Computed values

Experimentally, Zr3Al (Pm-3m) has a volume of 21.18 Å³/atom (diffraction). EAM (force field) gives L12 Zr3Al a mean atomic volume of 22.4 Å3/atom.
r²SCAN predicts that KWO3 [Pm-3m] has a mean atomic volume of 12.1 Å3/atom.